Crystal  Symmetry  Case  Theory  Remark  Result  experiment
single Mo atom on freestanding monolayer h-BN with a single B vacancy whose 3 rim atoms are exchanged for O  -  -  HSE06+rVV10 on r2SCAN+rVV10 geometries  not checked against measurements; assumes that the spin changes freely  Eb for penetration through the sheet, from the landing site 3.38 eV  -
amorphous Al₂O₃ with 7.2 OH/nm²  -  reaction O-H* + AlMe2(OiPr) → O-AlMe(OiPr)* + CH4 (AlMe2(OiPr) = isopropoxodimethylaluminium), 10 Pa gas pressure, 1.11 nm² cell  transition-state theory on optB88-vdW//r2SCAN+rVV10  r2SCAN+rVV10 missed its lab check on sticking probabilities; includes a surface proton's move; one patch of a glass that a learned potential made; the slab has a lower form; with estimated vibrations  log k (base 10, k in s⁻¹) for the surface reaction from the adsorbed state at 250 °C 6.3  -
gaseous TiCl3(NCO)  -  name: trichloro(isocyanato)titanium  binary-encounter-Bethe (BEB) theory on Hartree-Fock orbitals with an ωB97M-V threshold  not checked against measurements; Hartree-Fock's electronic state may differ from DFT's  total EI cross section (12 eV) 0.0996 Å²; total EI cross section (15 eV) 1.11 Å²; total EI cross section (20 eV) 4.55 Å²; total EI cross section (30 eV) 9.60 Å²; total EI cross section (50 eV) 14.1 Å²; total EI cross section (70 eV) 15.2 Å²  -
MeOH adsorbed on bare monoclinic HfO2(-111)  -  associative (non-dissociative) adsorption at 0.76 nm⁻²  HSE06-D3//r2SCAN+rVV10  -  adsorption energy (negative if bound) -1.47 eV  -
gas-phase reaction Sc(Me-amd)Cp2 → Sc(CH3)Cp2 + CH3NCNCH3  -  Me-amd: N,N'-dimethylacetamidinate  r2SCAN+rVV10//PBE0-D3(BJ)  not checked against measurements  reaction enthalpy ΔrH at T = 298 K 294.3 kJ mol⁻¹  -
Ru(0001) (clean surface)  -  O atom (bonded to C, and to Ru of the surface; one of 2 alike) of intact adsorbed RuCpEt(CO)2, areal coverage of 0.99 per square nanometer  r2SCAN on r2SCAN+rVV10 geometries  at best metastable, as a reacted form is lower  ground-state Bader charge of O -1.12 e; Bader charge of O with the core hole (hole charge included) -0.76 e; increase in the adsorbate's Bader electron population with the core hole (an overestimate of the charge transfer) 0.85; max–min spread in initial-state O 1s chemical shifts among like atoms 0.10 eV  -
Cu(111) (clean surface)  -  C atom (bonded to 3 F and C; one of 2 alike) of intact adsorbed hexafluoroacetylacetone (enol), areal coverage of 1.14 per square nanometer  r2SCAN ΔSCF on r2SCAN+rVV10 geometries  its lab check passed, but had no case like this  Fermi-referenced C 1s XPS binding energy calibrated to a single measured peak 291.25 eV  -
e + WOF₂ → O + WF₂+ + 2e (dissociative ionization, gas phase)  -  -  ωB97M-V//ωB97X-D3(BJ)  not checked against measurements  thermochemical threshold at 0 K 15.98 eV  -
gaseous CoCl⁻  -  quartet, anion of: cobalt monochloride  PBE0-D3(BJ)//ωB97X-D3(BJ)  the doublet is spin-contaminated, so the true gap may differ much  Eel(doublet) − Eel(quartet) 0.44 eV  -
β-Si₃N₄ (0001) surface without adsorbates  -  O atom (bonded to H and C) of intact adsorbed acetic acid, areal coverage of 0.67 per square nanometer  PBEsol ΔSCF on r2SCAN+rVV10 geometries  its lab check passed, but had no case like this; the surface is metastable, as it has a lower form; at best metastable, as a reacted form is lower  O 1s binding energy (referenced to the vacuum level of the adsorbate-free surface, calibrated to one measured line) 538.02 eV  -
amorphous Ta₂O₅ with 4.7 OH/nm²  -  reaction [C2H3O2]* + HfCl4 → Cl* + [C2H3O2]HfCl3* at a full inhibitor layer of acetic acid (bound by AcOH + OH* → C2H3O2* + H2O; 3.9 per nm²), less one molecule per cell,, A = 1.27 nm² per cell  rev-vdW-DF2//r2SCAN+rVV10  not checked against measurements; in the adsorbed product the ligand only bridges to the surface; one patch of a glass that a learned potential made; the slab has a lower form  reaction energy to the adsorbed products, relative to the separated reactants -1.71 eV  -
amorphous InZnO_x (In/Zn = 1/5)  -  O atom (bonded to 1 In and 3 Zn; 3.21 Å from the defect) at an O vacancy (charge 0; the missing O was bonded to 4 Zn; nearest metals Zn at 1.4 Å, Zn at 1.7 Å, Zn at 2.1 Å, Zn at 2.5 Å and Zn at 3.6 Å)  HSE06 on r2SCAN geometries  such values missed their lab check; a learned potential made the glass  ¹⁷O quadrupolar coupling constant C_Q 2.33 MHz  -
H-covered Ge(111)  -  reaction SiHCl3(g) + H* → SiHCl2* + HCl(g) (exchange with a surface group; the two bonds swap partners) at a surface Ge atom, 1.25 nm² cell  r2SCAN+rVV10  not checked against measurements  adsorption energy before reaction (negative if bound) -0.24 eV; overall reaction energy, from separated reactants to separated products 0.48 eV; reaction energy to the adsorbed product state, referenced to the separated reactants, before desorption 0.28 eV; energy cost of desorbing the gaseous product from the surface 0.20 eV  -
a-C:H network whose H atomic fraction is 36% (represented by C₉₆H₅₄)  -  one NH3 molecule, passing through the 27-membered carbon ring at one cell's bottleneck, centered 1.45 Å from the nearest atom of the glass before gas insertion, closest approach H to H 1.68 Å  rev-vdW-DF2 on r2SCAN+rVV10 geometries  not checked against measurements; the glass is a bond-switching model; for the intact gas, which may also react with the glass  permeation activation energy EP (maximum along the most favorable pathway through the glass, measured from the free gas) 1.63 eV; diffusion barrier (highest point on the lowest-barrier path through the glass, relative to the lowest-energy site) 1.65 eV  -
zirconium nitride (ZrN)  Fm3̄m, no. 225  Zn substitutional on N, Δμi ≤ 0 and vacancy E_f ≥ 0 as the only bounds on the rich limits, no limits from other compounds  optB86b-vdW on r2SCAN geometries  not checked against measurements  Zn impurity formation energy in the Zr-rich limit, referenced to bulk Zn 3.11 eV; Zn impurity formation energy in the N-rich limit, referenced to bulk Zn 5.93 eV  -
first transition state in the aqueous cleavage of the Si-Si bond of Si(OH)3-SiH3 (a cluster model of silicon) by HF2⁻ with NH4⁺  -  3 further explicit waters, etchant at 1 mol/L, its parts already together, associative path; at this point: Si-F forms  ωB97M-V/SMD//B3LYP-D4  -  WBI of the Si–Si bond to the leaving group 0.90; IAO net charge q(Si) of the central atom 1.52 e; IAO charge on the leaving Si 0.31 e; WBI of the forming Si–F bond 0.21  -
zinc-blende indium phosphide  F4̄3m, no. 216  Au substitutional on In, -2 charge state, excluding phonon scattering by free carriers  PBEsol (partly with r2SCAN force constants) + T-matrix and Boltzmann transport  the same calculation in r2SCAN missed its lab check on dopants that give free carriers; the defect's scattering is probably a little low  n_defect for a 10% reduction in κL at room temperature 1.3e+18 cm^-3; n_defect for a 50% reduction in κL at room temperature 4.1e+19 cm^-3  -
amorphous InGaO_x (In/Ga = 1/2)  -  In atom (neighbours O at 2.03, 2.07, 2.09 and 2.13 Å; nearest metal Ga at 3.00 Å; 2.09 Å from the defect) at an O vacancy (charge +1; the missing O was bonded to 2 In and 2 Ga; nearest metals Ga at 1.8 Å, In at 2.1 Å, In at 2.2 Å, Ga at 2.5 Å and Ga at 3.8 Å)  HSE06 on r2SCAN geometries  a learned potential made the glass; this form is never the stable one in HSE06  s-like net spin within the atom's PAW radius 0.011 electrons; p-electron spin moment of the atom within its PAW sphere 0.011 electrons; d-projected spin population within the atomic PAW sphere 0.009 electrons  -
alpha-quartz SiO2  P3221  F on O's site next to a vacancy of Si, charge -2, spin 1/2, about C1 symmetry, nucleus: Si with 4 O at 1.60 to 1.65 Å, 1.6 Å from the atom with the most spin  PBEsol on HSE06 geometries  HSE06, which gave the structure, may spread the hole too far; the isotropic part lacks core polarization  ²⁹Si isotropic hf coupling (Axx + Ayy + Azz)/3 29.1 MHz; ²⁹Si anisotropic HFCC A_aniso (A∥ = A_iso + 2A_aniso) -1.95 MHz  -
N₂H₄ adsorbed on the hydroxylated (110) surface of rutile SnO₂ carrying 4.7 terminal and 4.7 bridging OH per nm²  -  associative (non-dissociative) adsorption at 0.78 nm⁻²  r2SCAN+rVV10  not checked against measurements; depends on the slab's thickness  adsorption energy (negative if bound) -0.69 eV  -
initially bare TiN(100), then modified (added O: 2.8 per nm²)  -  recoil ejection of O from the surface, kick along the outward normal to the O atom, which has 1 O-Ti bond to the surface and is outermost, 0.71 nm² cell at 0 K  r2SCAN molecular dynamics  not checked against measurements  outward kinetic energy of the emitted oxygen atom far from the surface, estimated for a recoil of 8.037 eV 0.12 eV; outward kinetic energy of the emitted oxygen atom far from the surface, estimated for a recoil of 10.28 eV 2.71 eV  -
otherwise H-saturated Si(001)(2×1) containing rebonded SB steps  -  reaction SiH3* + H* → SiH2* + H2(g) (elimination from an adsorbed fragment; the group's H leaves with the other site's H) at two neighbouring rebonded atoms at a step's foot (Si-SiH3 and Si-H), A = 4.73 nm² per surface cell  r2SCAN+rVV10  -  TS distance between the two H atoms that become bonded 0.97 Å; R(Si-H) in the transition-state geometry, shorter of the two bonds broken 1.72 Å; R(Si-H) in the transition-state geometry, longer of the two bonds broken 2.10 Å; lower bound on the imaginary vibrational wavenumber of the transition state 1222 cm-1  -
elementary step CH₂CN* + O* → CHCN* + OH* on Co(0001)  -  -  optB88-vdW//rev-vdW-DF2  the same calculation in rev-vdW-DF2 missed its lab check  activation energy relative to the separately adsorbed reactants 1.28 eV  -
Ni₂CaP₂  I4/mmm, no. 139  -  DFT-r2SCAN  -  a-axis length 3.8875 Å; c 9.3218 Å  a = 3.916, c = 9.363 Å
amorphous In-Ga-Zn oxide (In:Ga:Zn = 3:1:1)  -  O atom (bonded to 2 In and 1 Ga; 3.89 Å from the defect) at an O vacancy holding two H (charge 0; as two H on metals; the missing O was bonded to 1 In and 3 Zn; nearest metals Zn at 1.9 Å, Zn at 2.1 Å, In at 2.1 Å, Zn at 2.8 Å and Zn at 3.3 Å)  HSE06 on r2SCAN geometries  such values missed their lab check; a learned potential made the glass  ¹⁷O quadrupolar coupling constant C_Q -4.00 MHz  -
amorphous oxide with a metal composition of In:Ga:Zn = 1:2:1  -  O atom (bonded to 1 In and 2 Ga; 2.82 Å from the defect) at interstitial H (charge +1; as a hydroxyl; nearest metals Zn at 2.4 Å, In at 2.6 Å, In at 2.6 Å, Ga at 2.9 Å and Ga at 3.0 Å)  LAK on r2SCAN geometries  such values missed their lab check; a learned potential made the glass  ¹⁷O quadrupolar coupling constant C_Q 5.22 MHz  -
wurtzite AlN with 8.33% Ca and 8.33% Si on the cation sublattice  -  (0001) film, -2% epitaxial strain, one Al₄₀Ca₄Si₄N₄₈ SQS supercell  HSE06 on r2SCAN+rVV10 geometries  this method missed its lab check  computed bandgap (counting any defect levels) 4.54 eV  -
an adlayer of IrCp on Ir(211)  -  1.82 nm² cell  rev-vdW-DF2  a forced packing, past saturation  eΦ at an adsorbate coverage of 4.9 per nm² 4.05 eV; mean Bader partial charge summed over each adsorbate, at 4.9 adsorbates per square nanometer -0.04 e  -
substitutional Si on Al sites at the Al₃Sc(111)/O-terminated α-quartz SiO₂(0001) coincidence interface  -  solute at an Al site, 3.0 Å from the interface plane, 0.87 nm² of interface per solute atom, matching 3:4 surface unit cells, rotated 30°, SiO₂ at 1.7% and 1.7% strain  DFT-r2SCAN  not checked against measurements; an idealized interface, with no sites tried inside the SiO2; the partner has distorted; a lower structure may exist  E_seg relative to a substitutional site in bulk Al₃Sc (negative if bound) -0.42 eV  -
pyrite-type nickel diarsenide  -  relaxed using the r2SCAN functional  LAK  -  G/A (ballistic) across (001) 0.152 ×10¹⁵ S/m²; G/A (ballistic) across (110) 0.149 ×10¹⁵ S/m²; G/A (ballistic) across (111) 0.148 ×10¹⁵ S/m²  -
NiAs-type SnCu  P6₃/mmc, no. 194  single-crystalline, (112̄0) top surface, in-plane current with I ⟂ [0001], specularity parameter p = 0 at all surfaces  r2SCAN + a Boltzmann size-effect model  not checked against measurements; its bulk resistivity comes from a calculation that missed its lab check  resistivity at 295 K for a film thickness of 5 nm 12.9 μΩ·cm; resistivity at 295 K for a film thickness of 10 nm 9.48 μΩ·cm; resistivity at 295 K for a film thickness of 20 nm 7.50 μΩ·cm  -
bare W(110) slab  -  triethylaluminium adsorbed, A = 1.13 nm² per cell  transition-state theory on optB88-vdW//r2SCAN+rVV10  not checked against measurements; a lower, reacted state exists  kB T² d ln k_des/dT for molecular desorption at 250 °C 2.13 eV; log10 of the rate coefficient for molecular desorption in s⁻¹ at 150 °C -5.3; log10 of the rate coefficient for molecular desorption in s⁻¹ at 250 °C -0.4; log10 of the rate coefficient for molecular desorption in s⁻¹ at 350 °C 2.8; log10 of the rate coefficient for molecular desorption in s⁻¹ at 450 °C 5.2  -